r²SCAN+rVV10 gives Cs2CrTiN4 (F-43m) a volume of 18.2 Å³/atom.
r²SCAN+U predicts that MnVO4 (P-1) has an energy of formation of -2.19 eV/atom.
GGA-PBE predicts that Be3Ir (No. 223) has a density of 9.14 g/cm³, an energy above competing phases of 190 meV/atom, a cohesive energy of 4.89 eV/atom and a states at Fermi level of 0.44 per eV per atom.
r²SCAN gives Li2HgSn (F-43m) a net moment of 0.00 μB/atom.
GGA-PBEsol gives Cr2O8TaW (No. 3) a calculated band gap of 0.00 eV.
r²SCAN+U gives MnO4Ti (No. 13) an energy of formation of -2.54 eV/atom.
r²SCAN+rVV10 predicts that BiScO2Cl2 (P4mm) has a density of 5.75 g/cm³, an energy above competing phases of 90 meV/atom and a cohesive energy of 4.85 eV/atom.
GGA-PBE gives CsO4TiTl (No. 82) a density of 4.62 g/cm³, an energy above competing phases of 69 meV/atom and a cohesive energy of 4.80 eV/atom.
PBEsol+DMFT at 600 K with a fixed double counting predicts that FO3Ti2 (No. 38) (double counting: fixed, kelvin: 600) has a magnetic ions' share of the states at the poorer edge of the gap by DMFT, taken as 0 if there is no gap or a wide band sets it of 0.0 %.
r²SCAN gives Ba2O6RuSc (No. 225) (bands: r2scan) a width W of the frontier d bands of 1.23 eV, a strongest hopping in the frontier d bands of 0.127 eV and a spread of the frontier d orbitals' levels of 0.00 eV.
r²SCAN predicts that LaOF (lanthanum oxyfluoride) (No. 216) has an energy of formation of -3.57 eV/atom. Experimentally, LaOF (R-3m) has a formation enthalpy of -1211 kJ/mol (powder, 298 K, oxide melt drop solution calorimetry).
r²SCAN gives Mn7O12Y (No. 204) a density of 5.45 g/cm³, a cohesive energy of 5.34 eV/atom and a states at Fermi level of 0.16 per eV per atom.